DFT results

[LDA] Al2GaLuO6 (R3, #146): formation energy per atom = -3.21 eV per atom
[PET-OMat-S (machine-learned potential)] W2TaC3 (P-6m2, #187): formation energy per atom = -0.23 eV per atom
[PET-MAD-S 1.6 (machine-learned potential)] VTaF (Cm, #8) (remark: doubtful: it relaxed to a cell whose proportions differ from the given one's by over 8%): formation energy per atom = -1.05 eV per atom
[PBE] MgLiNaC2O6 (R3, #146): formation energy per atom = -1.95 eV per atom
[LDA] ZnMgSiO4 (C2/m, #12) (remark: doubtful: it includes the strain energy of another functional's geometry): formation energy per atom = -2.61 eV per atom
[MACE-MPA-0 (machine-learned potential)] Pd4CaBaAs4 (I4/mmm, #139): formation energy per atom = -0.73 eV per atom
[PBEsol] Ni2Pd4Ge3 (Amm2, #38): formation energy per atom = -0.50 eV per atom
[PBEsol] NiCo2 (P-3m1, #164): formation energy per atom = 0.00 eV per atom
[PET-OMat-S (machine-learned potential)] Li5NaS6 (Amm2, #38): formation energy per atom = -0.89 eV per atom
[PBE] ZnMg2SiO5 (Cmme, #67): formation energy per atom = -2.44 eV per atom
[PBE] Al3NiPd (P3m1, #156) (remark: doubtful: it includes the strain energy of another functional's geometry): formation energy per atom = -0.63 eV per atom
[PBE] ordered Hf0.75Zr0.25O2 (I-42m, #121): formation energy per atom = -3.49 eV per atom
[optB88-vdW] WNbS4 (Cm, #8): formation energy per atom = -1.19 eV per atom
[MACE-MPA-0 (machine-learned potential)] NiPt2Pd3Si2Ge (Pm, #6): formation energy per atom = -0.61 eV per atom
[PBE+D3(BJ)] ordered Zr0.5Ti0.5Cl3 (P-31m, #162): formation energy per atom = -1.80 eV per atom
[SevenNet-0 (machine-learned potential)] AlIn2Sc2N5 (Imm2, #44): formation energy per atom = -0.85 eV per atom
[PBE] ordered PtGe0.5Si0.5 (Pmc2_1, #26): formation energy per atom = -0.55 eV per atom
[PBE+D3(BJ)] AlGa3O6 (R3) (remark: doubtful: it includes the strain energy of another functional's geometry): formation energy per atom = -2.17 eV per atom
[PBE] SnPb3S4 (Pm-3m): formation energy per atom = -0.50 eV per atom
[PET-OMAD-S (machine-learned potential)] Hg3Ca3As2P (P-62m, #189): formation energy per atom = -0.65 eV per atom
[PBE] Al4GaPAs4 (R3m, #160): formation energy per atom = -0.48 eV per atom
[PBEsol] MnP-type CrP (remark: doubtful: it includes the strain energy of another functional's geometry): formation energy per atom = -0.64 eV per atom [experimental value: formation enthalpy = -124.2 kJ/mol (298.15 K, chemical vapour transport equilibria)]
[PBE] W2CO (P3m1, #156) (remark: doubtful: it includes the strain energy of another functional's geometry): formation energy per atom = -0.22 eV per atom
[LDA] ilmenite-type MgSnO3 (R-3) (remark: doubtful: it includes the strain energy of another functional's geometry): formation energy per atom = -2.51 eV per atom